{"compound": "Nb3B2", "space_group": "#127", "method": "r²SCAN+rVV10", "volumetric mass density [g/cm^3]": 7.90, "decomposition energy (negative if stable) [meV per atom]": -34, "cohesive energy (E_coh) [eV/atom]": 7.31, "N(EF) [per eV per atom]": 0.27, "measured": "density = 7.99 g/cm³ (D5a, tetragonal, calculated from lattice constants, X-ray)"}
{"compound": "SnNbP3O12", "space_group": "#161", "method": "r²SCANh", "magnetization M [μB/atom]": 0.00}
{"compound": "AgPS", "space_group": "#82", "method": "r²SCAN+rVV10", "calculated bandgap energy [eV]": 1.61}
{"compound": "Fe2Th2Ge2N", "space_group": "#12", "method": "r²SCAN", "formation energy [eV/atom]": -0.73}
{"compound": "Ca3Si2O7", "space_group": "#14", "method": "G0W0 with the Bethe-Salpeter equation (from r²SCAN)", "calculated optical band gap (G0W0-BSE) [eV]": 6.66, "energy of the lowest-lying direct excitonic state at the G₀W₀+BSE level [eV]": 6.66, "calculated exciton binding energy Eb accounted for in the optical band gap [eV]": 0.76}
{"compound": "Bi2CaS2F4", "space_group": "#139", "method": "a hybrid's calculation of manganese's light (HSE06 ΔSCF on r²SCAN+U's structure, scaled to measurement)", "emission energy Eem of Mn²⁺ [eV]": 2.375}
{"compound": "Co6Mn5Si", "space_group": "#71", "system": "(001) face", "method": "RPBE", "oxygen adsorption energy calculated with the RPBE functional [eV]": -0.856}
{"compound": "NbRu2Si", "space_group": "#225", "method": "r²SCAN", "remark": "the magnetic order is undecided", "maximum on-site magnetic moment [μB]": 0.42, "absolute value of the spin polarization at EF [%]": 0.00}